Simulation summary

CsRbPd2F6 in Fm-3m by r²SCAN+rVV10 -> average volume per atom 16.0 Å3/atom
WO3 in P4/nmm by r²SCAN+rVV10 -> average volume per atom 13.8 Å3/atom [measured: volume = 13.83 Å³/atom (diffraction)]
BeSO4 in Cc by PBE0 -> average volume per atom 12.2 Å3/atom [measured: BeSO4 (I-4): volume = 11.59 Å³/atom (diffraction)]
BiAu3I6 in R3 by r²SCAN+rVV10 -> average volume per atom 38.3 Å3/atom
FeO3F2 in P63/mmc by r2SCAN -> average volume per atom 14.6 Å3/atom
La2Pt2Sb in Cmmm by r2SCAN -> average volume per atom 25.2 Å3/atom
MnReCl6 in R3 by r²SCAN+U -> average volume per atom 25.8 Å3/atom
Rb4Pb9 in I4mm by r2SCAN -> average volume per atom 43.6 Å3/atom [measured: Rb4Pb9 (P21/m): volume = 40.26 Å³/atom (diffraction)]
N2S3O2 in C2/c by r²SCAN+D4 -> average volume per atom 17.4 Å3/atom
BaAgO2 in P4/mmm by r2SCAN -> average volume per atom 16.7 Å3/atom
Ir2TaSi in Pnma by r2SCAN -> average volume per atom 14.8 Å3/atom
Sr2ZnO2Br2 in P-3m1 by HSEsol -> average volume per atom 26.0 Å3/atom